Compound & Symmetry & System & measured & Theory & Volume per atom [Å³/atom] \\
\hline
ordered Sc$_{0.5}$In$_{0.5}$N & P-1 & - & - & WC & 12.1 \\
BaPbHf2O6 & P4/mmm & - & - & LAK & 14.5 \\
Ba1 Ga2 H2 & P-3m1 & +3% uniaxial strain along [0001] & unstrained Ba1 Ga2 H2 (P-3m1): volume 17.40 Å³/atom (diffraction) & r2SCAN+rVV10 & 17.5 \\
Al1 Mo1 N2 & P-3m1 & - & - & r²SCAN & 9.2 \\
ordered Ba$_{0.5}$Sr$_{0.5}$ZrO$_{3}$ & Imm2 & +1.2% uniaxial strain along [001] & - & r²SCAN & 14.5 \\
Bi1 In1 S2 Te1 & Imm2 & - & - & PBE & 39.2 \\
ordered Si$_{0.75}$Ge$_{0.25}$O$_{2}$ & C2/m & - & - & vdW-DF2 & 9.0 \\
Ta2W2Mo3 & C2/m & - & - & r²SCAN & 16.3 \\
EuTiO3 & Pm-3m & at 3 GPa & EuTiO3 (Pm-3m) at ambient pressure: volume 11.91 Å³/atom (diffraction) & PET-OMat-S (machine-learned potential) & 12.0 \\
Fe1 Mn1 Ni9 Pt1 & P4mm & - & - & PET-OMat-S (machine-learned potential) & 11.5 \\
Cs2SrV4O12 & P4/mmm & - & volume 18.41 Å³/atom (diffraction) & MACE-MPA-0+D3(BJ) (machine-learned potential) & 19.2 \\
Ba4PbSn5O15 & P4/mmm & -2% biaxial strain in the (001) plane & - & PBE & 14.2 \\